We ran r²SCAN on hexagonal antiperovskite Ba3NaN (remark: the magnetic order is undecided) and found that its magnetic moment is 0.09 μB/atom.

We ran LDA on AlTi3N [No. 63] and found that its E_form is -1.16 eV/atom.

We ran r²SCAN on the (201) surface of CaPtGe [Pnma] and found that its surface energy σ is 1.02 J/m².

We ran GGA-PBEsol on Ti3GaN2 [No. 194] and found that its K0 is 195 GPa.

When PtCd7Hg8Te8Se8 [No. 1] (no spin) is calculated with r²SCAN+rVV10, the E_form is -0.33 eV/atom.

We ran r²SCAN on MgGa16Sn8O40 [Pm] (no spin) and found that its E_form is -1.91 eV/atom.

We ran r²SCAN+U on Cs2Mo3O10 [C2/c] and found that its shear modulus is 8 GPa and its Young's modulus (Y) is 22 GPa.

We ran HSEsol on InBiO4 [No. 65] and found that its E_form is -1.17 eV/atom.

We ran r²SCAN on the (101) surface of Hf4Se [I-42d] and found that its surface energy σ is 1.37 J/m².

When the (011) surface of La3Pt4Zn7 [Immm] is calculated with r²SCAN, the work function is 3.63 eV.

We ran r²SCAN on BiAgRb2Cl6 [No. 225] and found that its vertical energy spacing from the valence band edge to the next band below is 0.75 eV.

When SnPtU [No. 189] is calculated with r²SCAN, the E_form is -0.75 eV/atom.

We ran r²SCAN on ZnBiO3 [No. 146] and found that its K0 is 131 GPa.

We ran r²SCAN, against HSE06's band edges on a F interstitial defect in MoIn6O12 [No. 148] and found that its donor level below the CBM is 1.77 eV, its acceptor ionisation energy (EA − EV) is 1.90 eV and its depth of the defect's deepest level from the nearer band edge is 1.77 eV.

When a neutral vacant O site in pre-perovskite TiPbO3 [No. 87] (O-rich) is calculated with r²SCAN+U, the energy of formation is 4.83 eV.

We ran r²SCAN on the (116) surface of Mg2Rh3P3 [Immm] and found that its work function is 4.58 eV.

In experiments on Er2O2Se (P-3m1), the volume is 16.79 Å³/atom (diffraction). We ran r²SCAN on Er2O2Se [P-3m1] and found that its volume is 16.6 A^3/atom.

When K2SnSb2Se6 [P-3] is calculated with r²SCAN+rVV10, the magnetic moment is 0.00 μB/atom.

We ran r²SCAN+rVV10 on SnPtLa [No. 189] and found that its shear modulus is 50 GPa and its Young's modulus (Y) is 129 GPa.

We ran r²SCAN on a neutral vacant Fe site in Ni5Fe4 [No. 139] and found that its change in total supercell magnetisation on introducing a vacancy is -2.11 Bohr magnetons.

When ZnGa2Te4 [I-42m] is calculated with r²SCAN+rVV10, the E_form is -0.44 eV/atom.

We ran HSE on TaGaSr2O6 [No. 87] and found that its calculated band gap is 5.70 eV.

When a Rh dopant on a Sn site in SnCd2SiAs4 [No. 82] is calculated with the study of a defect (r²SCAN+rVV10, against HSE06's band edges), the defect formation enthalpy at mid-gap EF under the growth conditions most favourable to the defect is 2.42 eV and the defect formation energy at mid-gap on the lowest-energy site under the most favorable growth conditions is 2.42 eV.

When TiScGe [No. 139] is calculated with r²SCAN, the shear modulus is 61 GPa and the Young's modulus (Y) is 153 GPa.